{"formula": "CoPt", "sg": "#129", "xc": "DFT (LDA)", "formation energy per atom [eV atom⁻¹]": -0.02, "experimental value": "CoPt (P4/mmm): formation enthalpy -25 kJ/mol (thermochemical compilation)"}
{"formula": "Ag3ZrF7", "sg": "#160", "xc": "DFT (PBEsol)", "formation energy per atom [eV atom⁻¹]": -2.18}
{"formula": "CaLaAlSn", "sg": "Amm2", "xc": "hybrid DFT (HSE06)", "formation energy per atom [eV atom⁻¹]": -0.63}
{"formula": "AgNa4Cl5", "sg": "Immm", "xc": "hybrid DFT (HSE06)", "formation energy per atom [eV atom⁻¹]": -1.67}
{"formula": "CsK2Cr3Te6", "sg": "C2/m", "case": "spins ferromagnetic", "xc": "hybrid DFT (HSE06)", "remark": "doubtful: it includes the strain energy of another functional's geometry", "formation energy per atom [eV atom⁻¹]": -0.80}
{"formula": "WNbO4", "sg": "I41md", "xc": "DFT (LDA)", "remark": "doubtful: it includes the strain energy of another functional's geometry", "formation energy per atom [eV atom⁻¹]": -2.66}
{"formula": "Cs2TaCl4I2", "sg": "#139", "xc": "r2SCAN+SOC", "formation energy per atom [eV atom⁻¹]": -1.71}
{"formula": "Ca3TeO6", "sg": "R-3", "xc": "MACE-MPA-0 (machine-learned potential)", "formation energy per atom [eV atom⁻¹]": -2.54}
{"formula": "NbAlCo", "sg": "#194", "xc": "AM05", "formation energy per atom [eV atom⁻¹]": -0.33}
{"formula": "Nb4W2CoAg", "sg": "#166", "xc": "hybrid DFT (HSE06)", "remark": "doubtful: it includes the strain energy of another functional's geometry", "formation energy per atom [eV atom⁻¹]": 0.13}
{"formula": "ordered PSe1.5S0.5", "sg": "#8", "xc": "r2SCAN+D3(BJ)", "formation energy per atom [eV atom⁻¹]": 0.02}
{"formula": "NbPt3S8", "sg": "#12", "xc": "rev-vdW-DF2", "formation energy per atom [eV atom⁻¹]": -0.58}
{"formula": "baddeleyite (zirconia)", "xc": "DFT (PBEsol)", "formation energy per atom [eV atom⁻¹]": -3.57, "experimental value": "formation enthalpy -259 kcal/mol (monoclinic, 298 K)"}
{"formula": "BaSr3Au4Pb4", "sg": "C2/m", "xc": "DFT (LDA)", "remark": "doubtful: it relaxed to a cell whose proportions differ from the given one's by over 8%", "formation energy per atom [eV atom⁻¹]": -0.62}
{"formula": "Ti5NbCu6", "sg": "#71", "xc": "hybrid DFT (HSE06)", "remark": "doubtful: it includes the strain energy of another functional's geometry", "formation energy per atom [eV atom⁻¹]": 0.04}
{"formula": "C6H8I2N2Ni", "sg": "#13", "xc": "DFT (LDA)", "remark": "doubtful: it includes the strain energy of another functional's geometry", "formation energy per atom [eV atom⁻¹]": -0.29}
{"formula": "YPd2Ge2", "sg": "#139", "xc": "DFT (PBEsol)", "formation energy per atom [eV atom⁻¹]": -0.85}
{"formula": "Cr4Mn2CAs", "sg": "#164", "xc": "DFT (LDA)", "remark": "doubtful: it includes the strain energy of another functional's geometry", "formation energy per atom [eV atom⁻¹]": 0.15}
{"formula": "MgPt2Ga", "sg": "#225", "xc": "DFT (LDA)", "formation energy per atom [eV atom⁻¹]": -0.72}
{"formula": "NiS2 (nickel disulfide)", "sg": "#164", "xc": "RPA@r2SCAN", "formation energy per atom [eV atom⁻¹]": -0.34, "experimental value": "NiS2 (Pa-3): formation enthalpy -140 kJ/mol (298 K)"}
{"formula": "Ba5AgZn4", "sg": "#123", "xc": "PET-MAD-S 1.6 (machine-learned potential)", "formation energy per atom [eV atom⁻¹]": -0.21}
{"formula": "VPt2SSe5", "sg": "#156", "xc": "rVV10", "formation energy per atom [eV atom⁻¹]": -0.44}
{"formula": "Ir2CoNiAl4", "sg": "P4/mmm", "xc": "DFT (LDA)", "remark": "doubtful: it includes the strain energy of another functional's geometry", "formation energy per atom [eV atom⁻¹]": -0.79}
{"formula": "Nb3Co4Ge2Si2", "sg": "#71", "xc": "r2SCAN+rVV10", "formation energy per atom [eV atom⁻¹]": -0.49}